First-principles data

crystal; space group; case; measured; functional; remark; result
Mg2Sc2MnS6; No. 12; -; -; rSCAN; doubtful: it includes the strain energy of another functional's geometry; formation energy -1.80 eV per atom
La2CoPtGa4Al8; No. 139; -; -; DFT (r2SCAN); -; bulk modulus 99 GPa
Y4PSe2S; No. 10; -; -; DFT (PBEsol); -; computed band gap 0.00 eV
Ni4Sn; No. 166; at the lattice parameters of Cu4Sn; -; DFT (PBEsol); -; "mean distance to the nearest neighbour 2.561 Å; mean distance from the Ni site to its first shell of neighbours 2.673 Å"
CuAsS; Pbcn; -; CuAsS (Pnma): volume = 19.35 Å³/atom (298 K, diffraction); DFT (r2SCAN); -; volume 19.3 Å³ per atom
In2CuTiS4; No. 38; -; -; PBEsol+DMFT; -; "largest lasting moment of a d shell in the paramagnet 0.404 μB; largest instantaneous moment of a d shell 1.561 μB; mass enhancement of the quasiparticles 1.270"
Ti2Se3; No. 166; ε_[11-20] = +1%, uniaxial; -; HISS; -; computed band gap 0.00 eV
Pb2CN2Cl2; No. 12; -; -; DFT (PBEsol); -; bulk modulus 42 GPa
C3H6CrN2O6; No. 11; -1.5% biaxial strain parallel to (001); -; hybrid DFT (HSE06); -; computed band gap 2.83 eV
Cr4Mo; No. 166; at the lattice parameters of V4Mo; -; hybrid DFT (HSE06); -; density of states within about 0.2 eV of the Fermi level 0.473 states/eV per atom
TaW3Se8; No. 44; -; -; rev-vdW-DF2; -; formation energy -0.61 eV per atom
MgSc3Cu2; No. 123; -; -; DFT (PBEsol); -; formation energy -0.19 eV per atom
C4H8N2O2Se; P-1; at 1.5 GPa; -; HISS; doubtful; electron effective mass 2.55 electron masses
PtCoGeSi; No. 99; -; -; r²SCAN+SOC; -; density of states within about 0.2 eV of the Fermi level 0.594 states/eV per atom
LaCoNiGa5; No. 12; -; -; r²SCAN+rVV10; doubtful: it includes the strain energy of another functional's geometry; energy relative to the Imm2 order -2.446 meV/atom
TiAl7; No. 225; -; -; WC; -; computed band gap 0.00 eV